Simulation summary

In6Ga (space group P21/c)
functional: r²SCAN
shear modulus: 8 GPa
modulus of elasticity: 22 GPa

CaLa2CeN4 (space group No. 12), (101) surface plane
functional: r²SCAN
valence band maximum below the vacuum level: 3.04 eV

Fe2NiSi (space group No. 225), (100) surface plane
functional: r²SCAN
E_vac − E_F: 4.41 eV

SnBrF (space group Pna21)
functional: r²SCAN, of the electrons alone, at long wavelengths
birefringence Δn: 0.113
refractive index (RI): 2.005

RbPbF3 (space group R3c)
functional: r²SCAN+rVV10
calculated bandgap energy: 4.46 eV

Mg3GeTe4 (space group No. 166)
functional: r²SCAN+rVV10
calculated bandgap energy: 0.93 eV

WNiB2 (space group Pmma), (013) surface, no spin
functional: r²SCAN
E_vac − E_F: 4.75 eV

AgGe2P3 (space group No. 44), (101) surface plane
functional: r²SCAN+rVV10
surface energy: 0.65 J m⁻²

potassium cuprate(III) (space group No. 63), temperature: 300
functional: r²SCAN+U
phonon thermal conductivity κ_ph in the direction where it is highest, from the Boltzmann equation with r2SCAN+U at 300 K: 13.27 W/(m·K)
directionally averaged isotopically pure lattice thermal conductivity κ_lat at 300 K from the Boltzmann transport equation with r²SCAN+U: 6.35 W/(m·K)
four-phonon contribution to the total scattering rate of heat-carrying phonons at 300 K (BTE, r2SCAN+U): 15.0 %
MFP above which phonons contribute half of κ_L at 300 K from the Boltzmann transport equation with r²SCAN+U: 8.4 nm
BTE-calculated LTC along the a axis at 300 K using r2SCAN+U: 2.10 W/(m·K)
lattice thermal conductivity along the b axis at 300 K (BTE, r2SCAN+U): 3.41 W/(m·K)

ReB2-type tungsten diboride (space group No. 194)
functional: r²SCAN
formation energy per atom: -0.37 eV per atom

tellurium trioxide (space group No. 167)
functional: MPB, on r²SCAN with the gap of HSE06
minimum waveguide pitch (two guides, λ = 450 nm): 667 nm

barium zirconate (space group No. 221)
functional: r²SCANh
remark: without LO-TO splitting
highest phonon wavenumber at q = 0 (without LO–TO splitting): 811 1/cm
measured: BaZrO3 (cubic perovskite, Pm-3m): highest zone-centre phonon = 516 cm⁻¹ (single crystal, infrared reflectivity with Kramers-Kronig analysis)